Computed values

Calculations on 4H-CSi (+1.2% (0001) biaxial strain) with PET-OMat-S (machine-learned potential) yield a mean atomic volume of 11 Å3/atom. When unstrained CSi (R3m) is measured, the volume is 10.36 Å³/atom (diffraction).